DFT results

| crystal | space group | case | measured | theory | remark | result |
|---|---|---|---|---|---|---|
| ordered Cd0.5Zn0.5Se | P3m1, #156 | lattice fixed to that of CdZnS2 | unstrained Cd0.5Zn0.5Se (alloy, F-43m): band gap = 2.1 eV (experimental value quoted from Adachi's 2009 compilation) | AM05 | - | calculated smallest valence-to-conduction band gap at the same k-point 1.019 eV |
| indium aluminum carbide InAl3C3 | P-6m2, #187 | -1% uniaxial deformation along [0001] | - | DFT (LDA) | - | cell volume per atom 13.1 Å3/atom |
| Ge2Sn | P-3m1 | - | - | PET-OMAD-S (machine-learned potential) | - | cell volume per atom 26.6 Å3/atom |
| tantalum vanadium sulfide Ta3VS10 | Amm2, #38 | - | - | PBE+U | doubtful | me* 2.53 m₀ |
| aluminum arsenide AlAs | - | - | smallest direct gap = 3.0 eV (298 K) | r²SCAN+D3(BJ) | - | calculated smallest valence-to-conduction band gap at the same k-point 2.732 eV |
| delta′-NbN | - | - | volume = 10.55 Å³/atom (diffraction) | DFT-r2SCAN | - | cell volume per atom 10.8 Å3/atom |
| niobium phosphide NbP | I4_1md, #109 | +1.6% uniaxial deformation along [110] | - | DFT-PBEsol | - | cell volume per atom 15.7 Å3/atom |
| Ni3SO6 | R3 | - | - | PET-OMat-S (machine-learned potential) | - | elastic modulus C44 66.50 GPa; isotropic Poisson ratio (VRH) 0.280; vL (polycrystal) 7.022 km/s; polycrystalline transverse sound velocity 3.881 km/s; Debye temperature derived from elastic moduli 610.5 K |
| Li2ClBr | P3m1 | +2% biaxial strain in the (0001) plane | - | B3LYP | - | calculated bandgap energy 6.86 eV |
| lithium tantalum oxide Li5Ta4O8 | F-43m, #216 | - | - | DFT-PBE | doubtful: the cells may differ in a second way, such as a distortion that only some of them made, so their differences needn't come from the stated change | DOS near EF (about ±0.4 eV) 0.381 states/eV per atom |
| ordered Ta0.5Nb0.5N | P4/mmm, #123 | - | - | MS2 | - | DOS near EF (about ±0.2 eV) 0.398 states/eV per atom; Fermi velocity averaged over the Fermi surface 8.659 10⁵ m/s |
| strontium zirconium tin oxide Sr2ZrSnO6 | Pmm2, #25 | - | - | SCAN | doubtful | direction-averaged hole mass mh (harmonic mean) 1.395 m₀ |
| CuSbS2 | R-3m, #166 | - | CuSbS2 (chalcostibite, Pnma): highest zone-centre phonon = 335 cm⁻¹ (film, Raman) | SevenNet-0 (machine-learned potential) | without LO-TO splitting | maximum zone-center phonon frequency (no LO-TO splitting) 249 1/cm |
| TaNb5N6 | C2/m | - | - | PET-MAD-S 1.6 (machine-learned potential) | without LO-TO splitting | maximum zone-center phonon frequency (no LO-TO splitting) 586 1/cm |
| RhCuAl2 intermetallic | Fm-3m, #225 | - | - | LDA (VWN) | - | calculated bandgap energy 0.00 eV |
| SiP | C2/m | - | SiP (Cmc21): band gap = 1.71 eV | rVV10 | - | calculated bandgap energy 0.92 eV |
| rock-salt AgCl | Fm-3m | - | shear modulus = 7.099 GPa (face centered cubic), Young's modulus = 20 GPa, C11 = 59.6 GPa (single crystal), C12 = 36.2 GPa (NaCl type, single crystal, 298 K), C44 = 6.24 GPa (NaCl type, single crystal, 300 K, adiabatic) | DFT-PBE | - | arithmetic mean of the Voigt and Reuss shear moduli 6.86 GPa; Hill-averaged Young's modulus 19.52 GPa; elastic modulus C11 52.57 GPa; elastic modulus C12 36.90 GPa; elastic modulus C44 6.28 GPa |
| NaCl-type KH | - | - | - | MACE-MPA-0 (machine-learned potential) | without LO-TO splitting | maximum zone-center phonon frequency (no LO-TO splitting) 483 1/cm |
| B2 NiAl | - | - | - | DFT-r2SCAN | - | DOS near EF (about ±0.2 eV) 0.396 states/eV per atom; Fermi velocity averaged over the Fermi surface 7.627 10⁵ m/s |
| platinum antimonide PtSb2 | I4/mmm, #139 | - | - | DFT-PBE | - | DOS near EF (about ±0.2 eV) 0.434 states/eV per atom; Fermi velocity averaged over the Fermi surface 7.477 10⁵ m/s |
| sodium niobium sulfide Na2Nb3S6 | R32, #155 | under uniaxial strain of +2% in the [0001] direction, other dimensions fixed | - | DFT-PBEsol | doubtful | DOS near EF (about ±0.4 eV) 0.303 states/eV per atom |
| tantalum oxide Ta2O5 | Pbam, #55 | - | Ta2O5 (Amm2): band gap = 4.0 eV (powder, diffuse reflectance) | HSE06@PBE | - | calculated smallest valence-to-conduction band gap at the same k-point 4.764 eV |
| strontium iridium oxide Sr3Ir2O7 | Ccce, #68 | +2% uniaxial deformation along [100] | - | DFT-PBE | doubtful | DOS near EF (about ±0.4 eV) 0.526 states/eV per atom |
| indium gallium aluminum phosphide InGaAl4P6 | C222, #21 | -1.5% uniaxial deformation along [010] | - | DFT-PBEsol | - | cell volume per atom 21.0 Å3/atom |
| hafnium tin platinum selenide Hf2Sn2PtSe10 | P3m1, #156 | - | - | rev-vdW-DF2 | - | ΔEf -0.74 eV per atom |
| ordered Hf0.5Ti0.5STe0.25Se0.75 | - | freestanding sheet | - | DFT-r2SCAN | - | length of lattice vector a 7.261 angstrom; b-axis lattice constant 12.57 angstrom; mean nearest-neighbor separation 2.513 angstrom; geometric thickness (center to center of the outermost atoms) 3.397 angstrom; distance from titanium to the closest atom in its first coordination shell 2.432 angstrom; longest Ti–X distance (X = first-shell neighbor) 2.792 angstrom |
| VPd2Pb | Fm-3m | - | - | PET-OMat-S (machine-learned potential) | not the ground state | ΔEf -0.01 eV per atom |
| vanadium indium carbide V2InC | P6_3/mmc, #194 | - | - | DFT-PBEsol | - | DOS near EF (about ±0.2 eV) 0.616 states/eV per atom |
| BaLaBi intermetallic | I4/mmm, #139 | - | - | MACE-MPA-0 (machine-learned potential) | - | arithmetic mean of the Voigt and Reuss shear moduli 15.11 GPa; Hill-averaged Young's modulus 38.06 GPa; elastic modulus C11 41.33 GPa; elastic modulus C12 16.88 GPa; elastic modulus C13 17.19 GPa; elastic modulus C33 53.39 GPa |
| scandium calcium tantalum oxide ScCa2TaO6 | Pmm2, #25 | lattice fixed to that of ScPb2TaO6 | - | DFT-HSE06 | - | calculated bandgap energy 4.20 eV |
| ordered Mg0.1Cd0.1Zn0.8Se | P3m1, #156 | ε_biax = +3% in the (10-10) plane | - | PET-OMAD-S (machine-learned potential) | - | strain energy 12.83 meV atom⁻¹; avg. in-plane stress (+ = tension) 2.899 GPa |
| AlBAs2 | I2_12_12_1, #24 | under uniaxial strain of -3% in the [001] direction, other dimensions fixed | - | HSE06@PBE | - | calculated smallest valence-to-conduction band gap at the same k-point 1.249 eV |